Crystal & Space group & Theory & Result & experiment \\
\hline
ordered Mg₀.₄Zn₀.₆S₀.₄Te₀.₆ & No. 160 & r2SCAN meta-GGA & length of lattice vector a 4.204 Å; lattice parameter c 51.93 Å; density ρ 4.335 g/cm3; nearest-neighbor distance averaged over all atoms 2.492 Å & - \\
Fe3AlSi2 & P4/mmm & r2SCAN meta-GGA & length of lattice vector a 2.758 Å; lattice parameter c 8.311 Å; density ρ 6.584 g/cm3; nearest-neighbor distance averaged over all atoms 2.361 Å; Al–neighbour distance averaged over the 14 closest atoms 2.588 Å & - \\
Cs2PdCuCl6 & I4/mmm & r2SCAN meta-GGA & length of lattice vector a 7.138 Å; lattice parameter c 10.08 Å; density ρ 4.194 g/cm3; nearest-neighbor distance averaged over all atoms 2.569 Å; Cs–neighbour distance averaged over the 12 closest atoms 3.573 Å & - \\
Sc₂Ru₃Ni & No. 166 & r2SCAN meta-GGA & length of lattice vector a 5.084 Å; lattice parameter c 12.43 Å; density ρ 8.087 g/cm3; nearest-neighbor distance averaged over all atoms 2.682 Å & - \\
Na2MgHgF6 & R3 & r2SCAN meta-GGA & length of lattice vector a 5.618 Å; lattice parameter c 14.53 Å; density ρ 4.827 g/cm3; nearest-neighbor distance averaged over all atoms 2.072 Å & - \\
double perovskite Ba₂ScSbO₆ & - & r2SCAN meta-GGA & length of lattice vector a 8.228 Å; density ρ 6.407 g/cm3; nearest-neighbor distance averaged over all atoms 2.192 Å & a = 8.2 Å (powder X-ray diffraction); Ba2ScSbO6 (tetragonal): density 6.54 g/cm³ \\
LaAuS₂ & No. 166 & r2SCAN meta-GGA & length of lattice vector a 4.448 Å; lattice parameter c 21.77 Å; density ρ 5.341 g/cm3; nearest-neighbor distance averaged over all atoms 2.434 Å & - \\
scheelite-type CaWO₄ & - & r2SCAN meta-GGA & length of lattice vector a 5.258 Å; lattice parameter c 11.36 Å; density ρ 6.088 g/cm3; nearest-neighbor distance averaged over all atoms 1.906 Å; shortest W nearest-neighbor distance 1.799 Å & a = 5.242, c = 11.372 Å (scheelite, 298 K, X-ray diffraction), density 6.06 g/cm³ (phosphor) \\